{"formula": "Ba₂MnTeO₆", "sg": "Fm3̄m", "case": "-0.75% (001) biaxial strain", "xc": "GGA-PBEsol", "remark": "not the ground state", "calculated electronic band gap [eV]": 0.0}
{"formula": "vanadium(III) sulfide", "sg": "R3̄c", "case": "pressure: 6 GPa", "xc": "GGA-PBEsol", "remark": "without LO-TO splitting", "highest Γ-point phonon frequency [cm-1]": 472}
{"formula": "Mg₅Ag", "sg": "R32", "xc": "HISS", "near-Fermi-level density of states (DOS, window half-width ≈ 0.2 eV) [states/eV per atom]": 0.234}
{"formula": "SrSn3O4", "sg": "P-62c", "xc": "GGA-PBEsol", "hole effective mass (harmonic mean over directions) [m₀]": 0.843, "G_VRH [GPa]": 22.00, "aggregate Young's modulus Y (VRH) [GPa]": 56.78, "c11 [GPa]": 59.26, "c12 [GPa]": 39.13}
{"formula": "Sn4S5Se3", "sg": "Pm", "xc": "HSE06+D3(BJ)", "calculated electronic band gap [eV]": 1.6, "lab value": "SnS1.25Se0.75 (alloy, P-3m1): optical gap 1.71 eV (300 K, piezoreflectance)"}
{"formula": "Co₃RuAl₂", "sg": "P4mm", "xc": "DFT-LDA", "calculated electronic band gap [eV]": 0.0}
{"formula": "YHfInGa", "sg": "F4̄3m", "xc": "GGA-PBEsol", "volume [Å³/atom]": 22}
{"formula": "Cu5Si", "sg": "P-62m", "case": "-1% uniaxial strain along [11-20]", "xc": "HSE06 hybrid DFT", "remark": "without LO-TO splitting", "highest Γ-point phonon frequency [cm-1]": 277}